Calculated properties

According to G0W0 with spin-orbit coupling, CaSnN2 in R-3m has a computed VBM–CBM gap of 2.84 eV. As measured, it has a band gap of 2.3 eV (UV-vis diffuse reflectance).
According to r2SCAN meta-GGA, Tb3CuSnSe7 in P63 (remark: 4f moments left out) has a net magnetization of 0.00 μB per atom.
At the HSE06 hybrid DFT level, GaAlSb2 in P-4m2 shows a computed E_g^dir of 1.22 eV, a ρ of 4.85 g cm⁻³ and a formation energy with respect to competing phases of 4 meV/atom.
At the r2SCAN meta-GGA level, NaHg in I213 shows a net magnetization of 0.00 μB per atom.
At the r2SCAN meta-GGA level, Pb3CdBa in I4mm shows an atomic volume of 33.9 Å3/atom.
At the a learned potential, harmonic, on a structure that the potential relaxed and DFT didn't level, Cs3GeI3Br2 in Amm2 shows a frequency of the softest zone-centre optic mode with a machine-learning interatomic potential (negative when imaginary) of 12 1/cm, a highest Γ-point phonon frequency without LO-TO splitting (machine-learning potential) of 135 1/cm, a MLIP-predicted frequency of the softest cell-doubling mode (negative for an unstable mode) of 7 1/cm, a frequency of the most unstable phonon mode with a machine-learned interatomic potential (negative, or 0 if all modes are stable) of 0 1/cm, a MLIP maximum phonon frequency of 212 1/cm and a ⟨ω_ph⟩ (ML potential) of 67 1/cm.
At the r2SCAN meta-GGA level, ordered Mg0.125Hg0.625Zn0.25 in Amm2 shows a formation enthalpy of 0.04 eV/atom.
According to r2SCAN+rVV10, In3Te4 in R-3m has a width of the hyperbolic energy window of 0.40 eV, a chroma in the L*a*b* color space of 7, a lightness in CIE L*a*b* colour space of 71, a CIELAB a* of 0.00, a b* value of -7 and a lowest of the three principal plasma energies of 1.61 eV.
According to DFT (PBEsol), Cu6Y7Ca5Si6 in P-3m1 has a net magnetization of 0.00 μB per atom.
At the r2SCAN meta-GGA level, RbCN in Pmmn shows a ρ of 2.34 g cm⁻³, a formation energy with respect to competing phases of 102 meV/atom and a cohesive energy of 4.75 eV/atom. In the lab, RbCN (cubic, Fm-3m) shows a density of 2.32 g/cm³.
At the r2SCAN meta-GGA level, AlBe2Ir in Fm-3m shows a modulus of elasticity in shear of 46.3 GPa and an elastic modulus of 128 GPa.
At the r2SCAN meta-GGA level, Hf4Cs8AsF21 in P3m1 shows a net magnetization of 0.00 μB per atom.
At the r2SCAN meta-GGA level, Ti2PbO5 in Pmmn shows an atomic volume of 13.8 Å3/atom.
At the rev-vdW-DF2 level, PbZrI6 in R3 shows an atomic volume of 41.2 Å3/atom.
According to r2SCAN+rVV10, manganese disulfide in Pnnm has a net magnetization of 0.00 μB per atom.
According to r2SCAN meta-GGA, RbSbSiO5 in Pna2_1 has a ρ of 4.52 g cm⁻³, a formation energy with respect to competing phases of -59 meV/atom and a cohesive energy of 5.06 eV/atom.
At the r2SCAN meta-GGA level, Mg2LaCa in Fm-3m shows a net magnetization of 0.00 μB per atom.
At the PBEsol, with HSE06's band energies level, kotoite-type magnesium orthoborate (carriers: electrons) shows a μ_n from full matrix elements, maximum over axes of 150 cm² V⁻¹ s⁻¹, a weighted electron mobility μ(m*_DOS/m_e)^(3/2) of 38 cm² V⁻¹ s⁻¹, an electron momentum relaxation time of 32 fs, an abs(S) at n_e = 10¹⁸ cm⁻³ (same model) of 340 uV/K, a relative contribution of acoustic phonons to the resistivity for conduction electrons, to the nearest 5 per cent of 5 % and a conduction-band density-of-states mass from the HSE06 band structure of 0.45 m₀.
At the an independent-particle absorption spectrum (r2SCAN, shifted to HSE06's gap) level, strontium nitride bromide in R-3m shows a refractive-index anisotropy at 589 nm of 0.024, a refractive index n (λ = 589 nm) of 2.21 and a computed optical absorption edge minus bandgap of 0.07 eV.
According to PBEsol, Reuss's bound at 300 K, Au2Ba in P6/mmm has a Reuss lower bound on the bulk modulus at T = 300 K from GGA-PBEsol of 44.3 GPa.
According to the Bethe-Salpeter equation (on r2SCAN's bands), NbCuOCl4 in P4/n has a BSE-calculated electron–hole binding energy of the lowest-lying spin-singlet exciton of 0.332 eV, an energy of the first bright exciton relative to the lowest singlet exciton of 163 meV, an energy difference ΔE between the first non-dark singlet state and the lowest singlet state of 163 meV, a total oscillator strength per unit volume of the lowest-energy bright exciton of 1.46 per nm³, a f_osc (first bright exciton, optimal polarization) of 2.2 per nm³ and a singlet–triplet energy gap ΔE_ST of 30.6 meV.
At the vdW-DF3-opt2 level, InNaK2P2 in Ibam shows an atomic volume of 26.8 Å3/atom. Experimentally, InNaK2P2 (Ibam) has a volume of 27.34 Å³/atom (diffraction).
According to r2SCAN meta-GGA, Ti5MgK2O12 in Amm2 has a net magnetization of 0.00 μB per atom.
At the r2SCAN+rVV10 level, tetragonal CsPb2Br5 in I4/mcm shows a formation enthalpy of -1.34 eV/atom.